Simulation summary

La₆FeCoSn₂ (space group I4mm, #107), uniaxial [100] strain of -1%
functional: DFT (PBEsol)
lattice constant c: 10.41 Å
density: 7.083 g/cm³
mean distance to the nearest neighbour: 2.782 Å
shortest distance from Co to its first shell of neighbours: 2.598 Å
longest distance from Co to its first shell of neighbours: 2.618 Å
mean transverse strain: 0.283 %

MgZnSe2 (space group R3m), +2.4% biaxial strain in the (10-10) plane
functional: HSE06 hybrid DFT
lattice constant c: 41.46 Å
density: 4.047 g/cm³
mean distance to the nearest neighbour: 2.523 Å
shortest distance from Zn to its first shell of neighbours: 2.498 Å
longest distance from Zn to its first shell of neighbours: 2.533 Å
strain normal to the (10-10) plane: -2.035 %

LiZnCdGaSe₄ (space group I-4, #82), (110)-plane biaxial strain: +0.75%
functional: HSE06 hybrid DFT
lattice constant c: 11.39 Å
density: 4.756 g/cm³
mean distance to the nearest neighbour: 2.477 Å
shortest distance from Li to its first shell of neighbours: 2.561 Å
longest distance from Li to its first shell of neighbours: 2.573 Å
strain normal to the (110) plane: -0.619 %

CdGeIn2O5 (space group P3m1)
functional: r2SCAN+rVV10
remark: doubtful: two programs disagree under rev-vdW-DF2
lattice constant c: 12.35 Å

AgAl4 (space group R-3m), -1.2% uniaxial strain along [1-100]
functional: r2SCAN meta-GGA
lattice constant c: 34.24 Å
density: 4.450 g/cm³
mean distance to the nearest neighbour: 2.808 Å
shortest distance from Ag to its first shell of neighbours: 2.813 Å
longest distance from Ag to its first shell of neighbours: 2.878 Å
mean transverse strain: 0.397 %

anti-CdCl2-type caesium oxide, (0001)-plane biaxial strain: -1.5%
functional: DFT (PBEsol)
remark: doubtful
lattice constant c: 21.01 Å
strain normal to the (0001) plane: 1.713 %
experiment: unstrained Cs2O (R-3m): a = 4.256, c = 18.99 Å (X-ray powder diffraction)

C₉H₉ClO₃ (space group P2₁, #4), under 0.5 GPa pressure
functional: r2SCAN+D3(BJ)
remark: doubtful: two programs disagree under rVV10
lattice constant c: 10.43 Å
experiment: C9H9ClO3 (P21): a = 6.377, b = 6.972, c = 10.514 Å (122 K, on the paper's own axes)

indium monotelluride-I, (100)-plane biaxial strain: -2.4%
functional: r2SCAN meta-GGA
lattice constant c: 7.035 Å
density: 6.207 g/cm³
mean distance to the nearest neighbour: 2.994 Å
shortest distance from Te to its first shell of neighbours: 2.819 Å
longest distance from Te to its first shell of neighbours: 2.819 Å
strain normal to the (100) plane: 2.176 %
experiment: unstrained InTe (tetragonal, I4/mcm): a = 8.44, c = 7.2 Å, density = 6.29 g/cm³